First-principles data

Crystal & Space group & Functional & Remark & Result & observed \\
\hline
MgMn2O4 & I41/amd & r2SCAN+U & - & bulk modulus 145 GPa & MgMn2O4 (tetragonal spinel, I41/amd): bulk modulus = 155.1 GPa (high-pressure synchrotron powder XRD) \\
Mg₃MoN₄ & Pmn2₁, No. 31 & DFT-HSE06 & - & computed least direct gap 4.41 eV; density 3.67 g/cm³; energy above competing phases -42 meV/atom & - \\
SnTe₄Zr & Cmc2₁, No. 36 & r2SCAN's bands fitted to HSE06's (with spin-orbit coupling) & - & band gap of the bands used, in HSE06 with spin-orbit coupling 0.50 eV & - \\
AsB₂P & I4̄2d, No. 122 & perturbation theory (r2SCAN) & - & electronic permittivity, as AMSET was given it 9.1 & - \\
CaVSi2O6 & C2/c & Boltzmann equation in r2SCAN+U+rVV10 & without scattering by spins & lattice thermal conductivity in its worst direction at 300 K by the Boltzmann equation in r2SCAN+U 6.96 W/(m K); ratio of the best direction's lattice thermal conductivity to the worst's at 300 K by the Boltzmann equation in r2SCAN+U 1.67; mean lattice thermal conductivity at 300 K by the Boltzmann equation in r2SCAN+U 8.88 W/(m K); mean lattice thermal conductivity in r2SCAN+U with dispersion forces at 300 K in grains of 20 nm 4.28 W/(m K) & - \\
S₄SnZn₂ & I4̄2m, No. 121 & r2SCANh & - & computed band gap 2.86 eV & - \\
GaMg₂O₆Sb & R3, No. 146 & DD-RSH-CAM with spin-orbit coupling & - & computed band gap 6.75 eV & - \\
Ge₂NiSr & Cmcm, No. 63 & DFT-r2SCAN & - & density 6.14 g/cm³; energy above competing phases -9 meV/atom; cohesive energy 4.09 eV/atom; states at Fermi level 0.51 per eV per atom & - \\